crystal, symmetry, case, experiment, theory, remark, calculated electronic band gap [eV]
NbTi2C (010), No. 12, 10.6 Å film, -, HSE, -, 0.00
BeGeN2 (110), No. 122, 8.9 Å film, "bulk BeGeN2 (Pmc21): band gap 4.9 eV (powder, diffuse reflectance)", HSE, -, 3.41
Sn2AgAu3, No. 63, -, -, HSE, -, 0.00
ReSTe, No. 2, -, -, HSE06+D3, -, 1.30
SnNiLa3 (10-10), No. 194, 12.8 Å film, -, HSE, -, 0.00
GaAg2BaGe (100), No. 129, 6.8 Å film, -, HSEsol, -, 0.00
TiTe5, Cmcm, "sheet, 2 layers", -, HISS, -, 0.00
Ta2W2S7Se, Cm, -, -, r²SCAN, -, 0.00
Ta2MgSe4, No. 58, -, -, HSE, -, 0.79
Al3Ag (110), No. 129, 10.2 Å film, -, HLE17, -, 0.00
Ga6Mg2Ba (100), No. 71, 4.3 Å film, -, r²SCAN, -, 0.00
MgPtPd4, Cmmm, "(010) surface, 11.6 Å film", -, HISS, -, 0.00
BiGa4In (11-20), No. 191, 7.1 Å film, -, HSE, -, 0.00
Rh4Cr, -, "film with its surfaces parallel to the (110) planes, about 13 Å thick ({210} on the underlying cubic axes), with Co for the outermost Rh", -, r²SCAN, -, 0.00
SrO2 (strontium dioxide), No. 71, "(110) surface, 9.1 Å film", -, GW (G₀W₀@r²SCAN), doubtful, 5.04
CmO, No. 225, -, -, r²SCAN, not the ground state; doubtful, 0.00
LaAsS (010), No. 62, 3.9 Å film, -, HSE, -, 0.00
BaTiS4, C2/c, "(001) surface, 13.9 Å film", -, HSE, -, 2.29
Ni2Y3Si2 (100), No. 71, 10.0 Å film, -, HSE, -, 0.00
Ga2Cs4H8ClF, No. 139, -, -, PBEsol+D3, -, 1.04
SrRbCl3 (001), No. 62, 15.2 Å film, -, GGA-PBEsol, -, 4.81
AlPt2CaGe, No. 129, -, -, GGA-PBEsol, -, 0.00
Zr4AsN2S (11-20), No. 187, 5.1 Å film, -, HSE, -, 0.00
Cu3Ni2Y2 (100), No. 12, 8.8 Å film, -, HSE, -, 0.00